First-principles data

TM gives GaAl3N3Sb [Cm] a formation energy of -0.45 eV/atom.
vdW-DF-cx predicts that AgTi2 [I4/mmm] has a formation energy of -0.08 eV/atom. In the lab, it shows a formation enthalpy of -6.901 kJ/mol (powder, direct synthesis calorimetry).
SCAN predicts that AlGaInBAs4 [I-4] has a formation energy of -0.23 eV/atom.
PBEsol gives ZnRh2Hf [Pmmm] a formation energy of -0.78 eV/atom.
r2SCAN+rVV10 predicts that CuNi4Zr [F-43m] has a formation energy of -0.35 eV/atom.
LDA gives CuPtZr4 [I422] a formation energy of -0.48 eV/atom.
PBEsol gives KNaCu2Se2 [P-3m1] a formation energy of -0.63 eV/atom.
LDA predicts that CsIBr6 [R-3m] has a formation energy of -0.85 eV/atom.
SCAN predicts that PtNa2P2 [Cmcm] (remark: doubtful: it includes the strain energy of another functional's geometry) has a formation energy of -0.58 eV/atom.
MS-PBEl gives Mo3CrZrTa [R3m] a formation energy of 0.01 eV/atom.
HSE06 gives In4PAs3 [C2/m] a formation energy of -0.07 eV/atom.
BEEF-vdW predicts that AlLa2Si [Amm2] has a formation energy of -0.59 eV/atom.
PBEsol gives PdNiCuAl [I-4m2] a formation energy of -0.49 eV/atom.
r2SCAN gives Ca2HfOS3 [Immm] a formation energy of -2.43 eV/atom.
PET-OMat-S (machine-learned potential) gives TiTa2Mn3 [P4/mmm] a formation energy of -0.30 eV/atom.
optPBE-vdW predicts that Tl2Mg6N [Fm-3m] has a formation energy of -0.24 eV/atom.